As measured, GaP0.2As0.8 (alloy, F-43m) has a band gap of 1.67 eV (polycrystal, 1e+17 carriers per cm³, 300 K, direct, electroreflectance). When ordered GaP₀.₂As₀.₈ (I-4m2, #119) is calculated with GW (G₀W₀@HSE06), the theoretical band gap is 1.8 eV.

In experiments on Ag2HgI4 (I-4), the band gap is 2.45 eV (nanostructure, diffuse reflectance). We ran HSE06 on Ag₂HgI₄ (P-42m, #111) and found that its theoretical band gap is 2.1 eV.

We ran rVV10 on CS₂ (Cmce, #64) (external pressure of 3 GPa) and found that its theoretical band gap is 2.1 eV.

When NbVAu2 (P4/mmm) (+1.5% biaxial strain in the (110) plane) is calculated with HSE06, the theoretical band gap is 0.0 eV.

We ran GW (G₀W₀@r²SCAN) on YSeO₃F (P2₁/m, #11) (+1.5% strain applied along the [100] axis) and found that its theoretical band gap is 6.6 eV.

We ran HISS on ordered SnS₁.₅Se₀.₅ (C2/m, #12) and found that its theoretical band gap is 1.7 eV.

We ran optB88-vdW on CaMgAu2 (P4/mmm) and found that its theoretical band gap is 0.0 eV.

When CrAu₈ (I4/mmm, #139) is calculated with MN15-L, the theoretical band gap is 0.0 eV.

We ran OFR2 on CuAl₃ (P2₁/m, #11) (lattice parameters set to AgAl₃ values) and found that its theoretical band gap is 0.0 eV.

We ran HSE12s on HfZrSnS₆ (P312, #149) (lattice parameters set to HfZrSnSe₆ values) and found that its theoretical band gap is 1.2 eV.

When ordered Ga₀.₇₅Al₀.₂₅Sb₀.₂₅P₀.₇₅ (Pm, #6) is calculated with r²SCAN0, the theoretical band gap is 1.8 eV.

Measurements on ZnO (P63mc) find a band gap of 3.4 eV. We ran SCAN on ZnO (P3m1, #156) and found that its theoretical band gap is 1.1 eV.

We ran HSE06 on AlZrSiN (P6₃mc, #186) (lattice parameters set to AlTiSiN values) and found that its theoretical band gap is 0.0 eV.

We ran r2SCAN on Cu₄SnBi (F-43m, #216) and found that its theoretical band gap is 0.0 eV.

When ordered Mg₀.₂₅Cd₀.₂₅Zn₀.₅Se₀.₅S₀.₅ (C2, #5) is calculated with HSE06, the theoretical band gap is 2.7 eV.

We ran PBEsol on VFeSb (P63/mmc) (-3% uniaxial strain along [1-100]) and found that its theoretical band gap is 0.0 eV.